PBE predicts that Ag2PbSnSe4 (I-4) has a volume per atom of 31 A^3/atom. PBEsol gives B2 LiHg (uniaxial strain ε = +1.5% along [110]) a DOS within ~0.2 eV of E_F of 0.302 states/eV per atom, an avg. Fermi velocity v_F of 12.16 10⁵ m/s, an elastic strain energy of 0.442 meV per atom and an applied uniaxial stress (σ > 0 for tension) of 0.227 GPa. PET-OMAD-S (machine-learned potential) gives Al1 In1 N8 Sc6 (P2/m) (uniaxial strain ε = +0.5% along [010]) an elastic strain energy of 0.300 meV per atom and an applied uniaxial stress (σ > 0 for tension) of 1.748 GPa. PBE predicts that monoclinic In2Ge2O7 (pressure: 3 GPa) has a volume per atom of 13 A^3/atom. As measured, In2Ge2O7 (C2/m) at ambient pressure has a volume of 12.54 Å³/atom (diffraction). LDA predicts that a two-dimensional (2D) nanosheet of S1 Sb8 Se6 Te5 (in-plane ε_xx = ε_yy = +3%) has an electron effective mass of 0.20 m_0. HSE06 gives Hf3TiO8 (P-43m) a calculated direct gap E_g,dir of 5.104 eV. r²SCAN+D3(BJ) gives Cl6 Pb1 Zn1 (R-3) (remark: doubtful: it includes the strain energy of another functional's geometry) a heat of formation of -1.0 eV per atom. LDA gives a two-dimensional (2D) nanosheet of O3 Tl4 an EA of 3.9 eV. PBE+U predicts that Mn1 O2 Zn1 (P3m1) (opposite spins on successive (0001) layers) (remark: doubtful: it includes the strain energy of another functional's geometry) has a ΔE vs. FM start of 4.93 meV per Mn atom. PBE predicts that WMoN2 (P-3m1) (remark: doubtful: it includes the strain energy of another functional's geometry) has a heat of formation of -0.3 eV per atom. PBE gives a two-dimensional (2D) nanosheet of ordered GeS0.5Se0.5 (in-plane ε_xx = ε_yy = +1.2%) an elastic strain energy of 1.478 meV per atom and a mean in-plane 2D stress (positive = tensile) of 0.565 N/m. RPBE gives Al2 As3 Bi1 Ga2 (Pm) a volume per atom of 27 A^3/atom.